Formula	Symmetry	Case	Method	Remark	Cell volume per atom [Å³ per atom]	experiment
CrMn2I6	C2/m	+0.5% biaxial strain in the (001) plane	r2SCAN+rVV10	-	34	-
FeIr₃	#63	-	GGA-PBEsol	-	13	-
Pd₅AuP	#123	-	WC	-	15	-
Ru₃Ag₂NiAl₂	#123	-	GGA-PBEsol	-	14	-
Zr₇W₆O₃₀	#143	-	GGA-PBEsol	-	14	-
CuWSe₄	#13	-	GGA-PBEsol	-	19	-
PuIn₂	#227	-	mBEEF	-	25	-
Hf₃In₂	#166	-	SevenNet-0 (machine-learned potential)	-	22	-
C₆H₈N₂	#14	under 1.5 GPa	r2SCAN+D3(BJ)	-	8	C6H8N2 (P21/c) at ambient pressure: volume 9.22 Å³/atom (183 K, diffraction)
ScSiGe	Cmcm	-	r²SCAN	-	18	-
LuV₄Cu₃O₁₂	#204	-	GGA-PBEsol	doubtful	9	-
Sb₇PS₁₂	#6	-	SevenNet-0+D3(BJ) (machine-learned potential)	-	23	-
Au₂Cu	#63	biaxially strained by +1% in the (001) plane	r²SCAN	-	16	-
Sr2FeCuO4	C2/m	at 4.5 GPa	r²SCAN	-	14	-
In₈Al₂P₈BiSb	#6	biaxially strained by +2% in the (010) plane	r²SCAN	-	27	-
InBi (indium monobismuthide)	#187	-	MACE-MPA-0 (machine-learned potential)	-	30	InBi (P4/nmm): volume 29.88 Å³/atom (diffraction)